| Compound | Symmetry | Case | Functional | Remark | Result | measured |
|---|---|---|---|---|---|---|
| YLuPCl | R3m | (11-20)-oriented surface, 5.9 Å thick | DFT (PBEsol) | - | electron work function 3.06 eV | - |
| PbMg2 | Fm-3m | Pb-site Al (Al_Pb), 6.25% Al-doped | DFT (r2SCAN) | - | lattice parameter along the a axis 6.814 angstrom; mean dopant–neighbour distance over the 8 closest atoms 2.837 angstrom; per-atom volume change ΔV/V_0 -0.408 % | - |
| MgCd3 | - | (0001) film, about 10 Å thick, with Na for the outermost Mg | DFT (PBEsol) | - | electron work function 3.30 eV | - |
| Pt4SnSe10 | C2/m | sheet, 2 ML | PBE+D3(BJ) | - | mean distance to the closest neighbouring atom 2.531 angstrom; thickness between the outermost atoms 8.428 angstrom; average spacing between adjacent layers 5.195 angstrom | - |
| GaSb-I | - | neutral vacant Ga site (Va_Ga), gallium-rich, 32 atoms/cell | PET-MAD-S 1.6+D3(BJ) (machine-learned potential) | - | formation energy E_f 2.26 eV | - |
| SnBaPCl | R3m | sheet, 2 ML | LAK | doubtful | ionization potential (IP) 3.58 eV | - |
| TiVO4 | P-421m | (100) surface, 9.1 Å film | vdW-DF-cx | - | total magnetic moment per atom 0.17 μB/atom | - |
| wurtzite ZnO | P63mc | (10-10) surface, 14.0 Å film | DFT (PBEsol) | - | ionization potential (IP) 5.82 eV | ionisation energy 7.82 eV ((10-10) face) |
| HfTiSi2C4 | P3m1 | In substituting for Si (site 1 of 2), 1 in 8 | DFT (PBE) | - | substitutional energy 2.76 eV | - |
| Hf2ZrSe3Te3 | Cm | - | DFT (LDA) | - | N(E) within ~0.4 eV of E_F 0.253 states/eV per atom | - |
| hexagonal perovskite NiRbCl3 | - | neutral vacant Cl site (Va_Cl), supercell size: 30 atoms, reference: pure elements | DFT (r2SCAN) | doubtful: it includes the strain energy of another functional's geometry | formation energy E_f 2.65 eV | - |
| Sc5YN6 | C2/m | (100)-oriented surface, 4.9 Å thick | DFT (PBE) | - | electron work function 3.41 eV | - |
| WTi7C4 | R3m | neutral vacant C site (Va_C) (next to 5 Ti and 1 W), supercell size: 24 atoms, reference: pure elements | optB88-vdW | doubtful: it includes the strain energy of another functional's geometry | formation energy E_f 2.86 eV | - |
| InAgSe2 | P4/nmm | (100)-oriented surface, 7.8 Å thick | DFT (r2SCAN) | - | electron affinity χ 4.98 eV | - |
| hexagonal GeSb4Te7 | - | Sb-site Ti (Ti_Sb) (site 1 of 2), 8.33% Ti-doped | rev-vdW-DF2 | - | net magnetic moment of the simulation cell (spin only) 0.987 μB; maximum local spin moment 0.791 μB | - |
| NiAs-type NiS | - | (11-20)-oriented surface, 3.4 Å thick | DFT (r2SCAN) | doubtful: it includes the strain energy of another functional's geometry | surface formation energy 0.17 J m⁻² | - |
| Sn2Cu3Au3 | Amm2 | neutral vacant Sn site (Va_Sn) (site 2 of 2), supercell size: 32 atoms | DFT (PBEsol) | - | N(E) within ~0.4 eV of E_F 0.292 states/eV per atom | - |
| NiRuSi4 | P4/mmm | Ru-site Ag (Ag_Ru), 1-in-4 replacement | DFT (PBE) | - | substitutional energy 2.21 eV | - |
| Mg2Zn | P-62m | - | DFT (PBE) | - | N(E) within ~0.2 eV of E_F 0.366 states/eV per atom | - |
| ordered Hg0.2Mg0.8Te | I-4 | (100)-oriented surface, 15.3 Å thick | DFT (r2SCAN) | - | surface formation energy 0.59 J m⁻² | - |
| ordered NiSe0.5Te0.5 | R3m | - | optB88-vdW | - | N(E) within ~0.2 eV of E_F 0.717 states/eV per atom; ⟨v_F⟩ 4.499 10⁵ m/s | - |
| ordered Ga0.5Al0.5As | P3m1 | Ga-site Pb (Pb_Ga) (site 2 of 3), 1-in-9 replacement | PET-OMat-S (machine-learned potential) | - | substitutional energy 1.48 eV | - |
| TiTaZr2Si8 | Cm | - | MACE-MPA-0 (machine-learned potential) | - | Hill-averaged shear modulus G_H 102.5 GPa; polycrystalline Young's modulus (Hill) 251.3 GPa; maximum zone-centre vibrational frequency of the computational cell 420.3 cm^-1; enthalpy of mixing ΔH_mix from the Amm2 end members ZrTiSi4 and ZrTaSi4 -5.758 meV/atom | - |
| Pb4Te3S | Pm-3m | - | DFT (PBEsol) | - | compression modulus 48 GPa | - |
| Al2Ga3InP6 | P1 | neutral P self-interstitial (P_i), supercell size: 24 atoms, reference: pure elements | DFT (PBEsol) | doubtful: it includes the strain energy of another functional's geometry | formation energy E_f 2.86 eV | - |
| Al4Cu3Ni | Pmmm | neutral vacant Cu site (Va_Cu) (14-fold site), supercell size: 32 atoms, reference: pure elements | RPBE | doubtful: it includes the strain energy of another functional's geometry | formation energy E_f 0.01 eV | - |
| ordered Hf0.5ZrTi0.5N | Amm2 | - | PET-OMAD-S (machine-learned potential) | without LO-TO splitting | ω_max(Γ) 592 cm^-1 | - |
| TiTa2C3 | P-3m1 | (10-10)-oriented surface, 5.4 Å thick | DFT (PBE) | - | N(E) within ~0.2 eV of E_F 0.624 states/eV per atom | - |
| AlIn2As3 | I-4m2 | (100)-oriented surface, 8.4 Å thick | DFT (PBEsol) | - | ionization potential (IP) 5.01 eV | - |
| PtRu | P-6m2 | (11-20)-oriented surface, 5.5 Å thick | DFT (r2SCAN) | - | electron work function 4.96 eV | - |
| rock-salt SrTe | Fm-3m | (110) surface, 9.4 Å film | DFT (PBEsol) | - | electron affinity χ 2.61 eV | SrTe (Fm-3m): electron affinity 2.4 eV (temperature dependence of conductivity and thermionic emission) |
| Sb2SSeTe | R3m | sheet, 1 layer | DFT (LDA) | - | computed band gap E_g 0.84 eV | - |